Compound	Symmetry	Case	Theory	Remark	Result	experiment
ordered Hf₀.₅Zr₀.₅O₂	Pmmm	-	PBEsol	-	electron effective mass 0.75 m_e	-
niobium(IV) sulfide (NbS₂)	P6₃/mmc	fixed NbSe₂ cell	r²SCAN+rVV10	-	density of states within about 0.2 eV of the Fermi energy 1.036 states/eV per atom	-
CoCuKF₅	Imma	-	r²SCAN	-	calculated band gap on the k-point mesh, which may exceed the true gap (0 if below 0.1 eV) 0.00 eV	-
GaB2N2P	Cm	-	r²SCAN	doubtful	direction-averaged hole mass mh (harmonic mean) 0.474 m_e	-
Ti10Ge5Si	Amm2	-	PBEsol	-	calculated electronic band gap 0.00 eV	-
kagome LuMn6Sn6	P6/mmm	spins alternating (0001) planes	PBEsol	doubtful: it includes the strain energy of another functional's geometry	ΔE vs. FM start 41.69 meV per Mn atom	-
wurtzite aluminium nitride	P6₃mc	-	MACE-MPA-0+D3(BJ) (machine-learned potential)	-	V/N 10.4 Å³ per atom	volume = 10.43 Å³/atom (diffraction)
ordered CsCd₀.₅Hg₀.₅F₃	Fm3̄m	-	HSE06@PBE	-	calculated minimum vertical band gap 3.670 eV	-
TaVO₄	Cmc2₁	-	PBE	-	V/N 12.2 Å³ per atom	-
FeW	Cmmm	+2% uniaxial deformation along [001]	EAM (force field)	-	energy difference ΔE with respect to the unstrained lattice 4.587 meV per atom; uniaxial stress (tension positive) 5.337 GPa	-
GdFeCo3C	P6/mmm	-	PBE+U	-	highest spin moment of any atom 6.990 μ_B	-
RbLaS2	R-3m	+0.8% uniaxial strain along [0001]	PBE+D3(BJ)	-	V/N 30.3 Å³ per atom	unstrained RbLaS2 (R-3m): volume = 30.54 Å³/atom (293 K, diffraction)